## BiRhTb in P-62m
r2SCAN meta-GGA results
volume: 22.2 Å³/atom

## lutetium oxyfluoride in Pnma
HSE06 hybrid DFT results
volume: 11.9 Å³/atom

## PbPd2Gd2 in P4/mbm
GGA-PBE results
volume: 23.4 Å³/atom
measured: volume = 22.54 Å³/atom (diffraction)

## SrReO3 in Imma
BEEF-vdW results
volume: 12.9 Å³/atom

## BaCaHf2O6 in Pmc21
r2SCAN meta-GGA results
volume: 13.7 Å³/atom

## V2NbKO8 in C2/m
r2SCAN+rVV10 results
volume: 15.9 Å³/atom

## CaCO2(SO4) in C2
HSE06 hybrid DFT results
volume: 15.5 Å³/atom

## TaNb3 in Fm-3m
GGA-PBE results
volume: 18.2 Å³/atom

## C2N2S in Cm
r2SCAN+D4 results
volume: 19.6 Å³/atom
measured: C2N2S (Pbca): volume = 18.88 Å³/atom (diffraction)

## Rb2FeO2 in I4/mmm
r2SCAN meta-GGA results
volume: 22.7 Å³/atom

## VMnAs2 in P-3m1
r2SCAN+rVV10 results
volume: 16.4 Å³/atom

## TlVCl3 in P63/mmc
r2SCAN+rVV10 results
volume: 24.0 Å³/atom

## lead(II) iodide in Cmce
GGA-PBE results
volume: 50.6 Å³/atom
measured: PbI2 (R-3m): volume = 41.84 Å³/atom (diffraction)

## Cu2BaF8 in I422
r2SCAN meta-GGA results
volume: 16.2 Å³/atom

## Zn2MgSm in Fm-3m
r2SCAN meta-GGA results
volume: 20.2 Å³/atom

## SrBaAsI in P63mc
r2SCAN meta-GGA results
volume: 39.3 Å³/atom

## AgCd2I7 in I212121
GGA-PBE results
volume: 157.3 Å³/atom

## AgGdCaS3 in C2/m
r2SCAN+rVV10 results
volume: 22.1 Å³/atom

## barite-type barium fluoroberyllate
r2SCAN meta-GGA results
volume: 13.7 Å³/atom
measured: volume = 13.59 Å³/atom (diffraction)

## potassium hexafluorobismuthate in P42/mcm
r2SCAN meta-GGA results
volume: 17.6 Å³/atom
measured: KBiF6 (P-4c2): volume = 17.33 Å³/atom (diffraction)

## ZrPCl in Pmmn
r2SCAN+rVV10 results
volume: 23.8 Å³/atom

## MnCaNaO4 in Fdd2
r2SCAN+U results
volume: 13.7 Å³/atom

## quadruple perovskite TmCu3Fe4O12 in Im-3
r2SCAN+U results
volume: 9.9 Å³/atom
measured: volume = 9.76 Å³/atom (300 K, diffraction)

## Ta3ReTe2 in P4mm
r2SCAN+rVV10 results
volume: 20.8 Å³/atom

## Na2BaMg2Ge2 in R-3m
GGA-PBE results
volume: 26.7 Å³/atom

## Ni5O8 in R-3m
PBE+U results
volume: 10.9 Å³/atom

## Ni2CuS4 in Fd-3m
r2SCAN meta-GGA results
volume: 15.5 Å³/atom

## NiWB2 in Pnma
r2SCAN meta-GGA results
volume: 9.1 Å³/atom

## NiFeMo4B4 in P4/mnc
r2SCAN meta-GGA results
volume: 10.4 Å³/atom

## Au4La3Si4 in Immm
r2SCAN meta-GGA results
volume: 21.2 Å³/atom

## RhTe6I3 in R-3c
r2SCAN+rVV10 results
volume: 34.4 Å³/atom

## TiV2Cl6 in C2/c
r2SCAN+rVV10 results
volume: 21.1 Å³/atom